Simulation summary

With WC, we obtain for face-centered cubic iridium an average volume per atom of 14.2 Å^3/atom. Measurements on it find a volume of 14.15 Å³/atom (diffraction).

Calculations on orthorhombic Ti2N2O [Cmc21, #36] (uniaxial strain ε = +1% along [100]) with PET-OMat-S (machine-learned potential) yield an average volume per atom of 16.6 Å^3/atom.

Calculations on tetragonal TiTaO4 [P-4m2, #115] with DFT (PBEsol) yield an average volume per atom of 10.1 Å^3/atom.

Calculations on monoclinic Hf3NbS8 [P2/m, #10] (uniaxial strain ε = -1.5% along [010]) with r²SCAN+D3(BJ) yield an average volume per atom of 21.2 Å^3/atom.

Calculations on monoclinic Ga2ScBN4 [Cm, #8] with MACE-MPA-0 (machine-learned potential) yield an average volume per atom of 10.7 Å^3/atom.

With GFN1-xTB (tight binding), we obtain for rhombohedral GaB4N3P2 [R3m, #160] an average volume per atom of 9.7 Å^3/atom.

Calculations on cubic Ge7C [P-43m, #215] with GFN1-xTB (tight binding) yield an average volume per atom of 21.3 Å^3/atom.

With SevenNet-0 (machine-learned potential), we obtain for orthorhombic Fe2Pt3PdNi2 [Pmm2, #25] an average volume per atom of 13.6 Å^3/atom.

With DFT (r2SCAN), we obtain for CsCl-type ScAg an average volume per atom of 20.0 Å^3/atom. When it is measured, the volume is 19.86 Å³/atom (diffraction).

With DFT (PBE), we obtain for tetragonal Al2GaAs3 [I-4m2, #119] an average volume per atom of 23.6 Å^3/atom.

Calculations on triclinic Mg4SnGeSi2N8 [P1, #1] (uniaxial strain ε = +0.75% along [100]) with PET-OMAD-S (machine-learned potential) yield an average volume per atom of 11.7 Å^3/atom.

With PET-OMat-S (machine-learned potential), we obtain for orthorhombic YScAlN3 [Imm2, #44] an average volume per atom of 11.8 Å^3/atom.

With MEAM (force field), we obtain for tetragonal Fe6CoNi5 [P4/mmm, #123] (biaxially strained by +1% in the (001) plane) an average volume per atom of 11.6 Å^3/atom.

With DFT (PBE), we obtain for cubic BTO (uniaxial strain ε = +2% along [001]) an average volume per atom of 13.2 Å^3/atom. Experimentally, unstrained BaTiO3 (Pm-3m) has a volume of 12.86 Å³/atom (diffraction).

With SevenNet-l3i5 (machine-learned potential), we obtain for monoclinic ReTaAs3 [Cm, #8] (biaxially strained by +1% in the (100) plane) an average volume per atom of 18.2 Å^3/atom.

Calculations on monoclinic As4S3Te3 [C2/m, #12] with r²SCAN+rVV10 yield an average volume per atom of 24.9 Å^3/atom.

With DFT (r2SCAN), we obtain for cubic LiRhAl2 [Fm-3m, #225] an average volume per atom of 13.5 Å^3/atom. In experiments on LiRhAl2 (Fm-3m), the volume is 13.35 Å³/atom (diffraction).

Calculations on rhombohedral Zn2SeTe [R3m, #160] with DFT (PBEsol) yield an average volume per atom of 25.1 Å^3/atom.

With DFT (PBEsol), we obtain for wurtzite boron nitride (biaxially strained by -1% in the (11-20) plane) an average volume per atom of 5.8 Å^3/atom. Measurements on unstrained BN (F-43m) find a volume of 5.91 Å³/atom (diffraction).

With DFT-LDA, we obtain for orthorhombic Ti2SiGe [Pmmm, #47] an average volume per atom of 14.5 Å^3/atom.

With PET-OMat-S (machine-learned potential), we obtain for orthorhombic La2YAl3O9 [Cmmm, #65] (at p = 12 GPa) an average volume per atom of 10.2 Å^3/atom.

Calculations on rhombohedral RhCo [R-3m, #166] with SevenNet-l3i5 (machine-learned potential) yield an average volume per atom of 12.5 Å^3/atom.

Calculations on Ca5Si3 [I4/mcm] with DFT (PBEsol) yield an average volume per atom of 26.1 Å^3/atom. Experiment gives Ca5Si3 (I4/mcm) a volume of 27.13 Å³/atom (diffraction).

With PET-OMat-S (machine-learned potential), we obtain for trigonal CdZnS2 [P3m1, #156] (uniaxial strain ε = -2.4% along [1-100]) an average volume per atom of 22.9 Å^3/atom.